Calculated properties

GdPd3B (Pm-3m) by DFT (PBEsol) => volumetric mass density 10.35 g/cm³, mean NN distance 2.315 Å, lattice parameter a 4.276 Å, average of the 2 shortest interatomic distances from the Pd site 2.138 Å [experiment: a = 4.146 Å (diffraction)]
ScHf2NbO8 (Cmm2) by DFT (PBE) => hole effective mass (harmonic mean over directions) 1.937 mₑ
BeZnSe2 (P3m1) by DFT (PBE) => low-frequency dielectric constant 9.1
cubic perovskite PbZrO3, at the lattice parameters of BaZrO3 by RPBE => calculated band gap 2.21 eV
alpha-GeSe (Pnma) by rev-vdW-DF2 => V/N 23.6 Å^3/atom [experiment: volume 22.91 Å³/atom (diffraction)]
Sn2GeSeTe2 (P3m1), under +3% shear between [1-100] and [0001] by DFT (PBE) (remark: doubtful: the gap is so narrow that the bands may be inverted) => m_e* 0.11 mₑ
CoPd (R-3m) by revTPSS => density of states within about 0.2 eV of the Fermi energy 1.121 states/eV per atom, average band velocity magnitude at E_F 3.527 10⁵ m/s, spin polarization near the Fermi level -74.08 %, largest atomic spin magnetic moment 1.956 Bohr magnetons [experiment: CoPd (alloy, Fm-3m): ordered moment 2 μB (for Co, neutron diffuse scattering)]
Cd3HgS2Se2 (Pmm2) by PBE+D3(BJ) (remark: doubtful: it includes the strain energy of another functional's geometry) => E_form -0.49 eV atom⁻¹
Lu2Si3N4O3 (P-421m) by DFT (PBE) => incompressibility 157 GPa
FeCo6Ni (Pm) by DFT (PBEsol) => magnetization M 1.59 μB per atom
Sc2S2Se (P-3m1) by PBE+D3(BJ) => E_form -1.53 eV atom⁻¹
Al2InGaTeSe3, free-standing 2D crystal by GLLB-SC => calculated minimum direct energy gap 3.097 eV
Re2Ag (Cmmm) by vdW-DF (remark: doubtful: it includes the strain energy of another functional's geometry) => E_form 0.71 eV atom⁻¹
rutile TiO2, (001) biaxial strain, ε = +1.5% by DFT (PBEsol) (remark: doubtful) => m_e* 0.83 mₑ [experiment: unstrained TiO2 (anatase, I41/amd): electron mass 1 m_e (approximate)]
C14 Laves phase TiFe2 (P63/mmc), +3% uniaxial strain along [11-20] by r2SCAN meta-GGA (remark: doubtful) => magnetization M 1.06 μB per atom
ordered Hf0.6Zr0.4N (C2/m), (001) biaxial strain, ε = +1.5% by DFT (PBE) => density of states within about 0.2 eV of the Fermi energy 0.339 states/eV per atom, energy difference ΔE with respect to the unstrained lattice 8.104 meV/atom, mean in-plane stress σ_∥ (positive = tensile) 7.358 GPa
Ga3AlN2Sb2 (Cmm2) by MACE-MPA-0 (machine-learned potential) (remark: doubtful: it relaxed to a cell whose proportions differ from the given one's by over 8%) => V/N 18.8 Å^3/atom
PtNi2 (I4/mmm) by DFT (PBE) => V/N 12.6 Å^3/atom
CdI2-type PtSe2, pressurized to 2 GPa by vdW-DF-cx => density of states within about 0.2 eV of the Fermi energy 0.253 states/eV per atom
TiZr2S4Se2, free-standing 2D crystal by HSE06 hybrid DFT => E_vac − E_VBM 6.33 eV
YScGa2O6 (P21/c), under biaxial strain of -3% in the (001) plane, other dimensions fixed by DFT-LDA => m_e* 0.40 mₑ
SbInNi2O6 (R3), (0001) biaxial strain, ε = +2% by DFT (PBE) => magnetization M 0.00 μB per atom
Pb2ZnReO6 (Fm-3m) by DFT (PBEsol) => density of states within about 0.2 eV of the Fermi energy 0.393 states/eV per atom, largest atomic spin magnetic moment 0.003 Bohr magnetons
ScBa2BiO6 (P4/mmm) by DFT (PBEsol) => lattice parameter a 4.210 Å, lattice parameter c 8.384 Å, volumetric mass density 6.979 g/cm³, mean NN distance 2.241 Å, distance from oxygen to the closest atom in its first coordination shell 2.068 Å, d_max from O to its first coordination shell 2.124 Å
Hf2ZrTiO8 (Pmm2) by HSE06 hybrid DFT => calculated band gap 3.80 eV
In6Ga2Te7S (Amm2), pressurized to 1 GPa by r2SCAN meta-GGA => lattice parameter a 6.871 Å, lattice constant b 11.83 Å, lattice parameter c 11.86 Å, volumetric mass density 6.043 g/cm³, mean NN distance 2.823 Å, distance from indium to the closest atom in its first coordination shell 2.495 Å
WTiO4 (Pmn21), +2% biaxial strain in the (001) plane, other dimensions held by MS2 => density of states within about 0.4 eV of the Fermi energy 0.404 states/eV per atom
Ge5Si (Imm2) by DFT (PBEsol) => calculated minimum direct energy gap 0.460 eV
ScTaB2 (Pmn21), +1.5% axial strain along [010] at fixed cross-section by DFT (PBEsol) => mean NN distance 2.146 Å, distance from tantalum to the closest atom in its first coordination shell 2.393 Å, d_max from Ta to its first coordination shell 2.622 Å
LuCo4Ni (P-6m2) by DFT (PBE) => V/N 13.4 Å^3/atom
rock-salt AgF (Fm-3m) by DFT (PBEsol) (remark: doubtful) => density of states within about 0.2 eV of the Fermi energy 0.222 states/eV per atom
As2Te3, sheet by DFT (PBE) => hole effective mass (harmonic mean over directions) 0.323 mₑ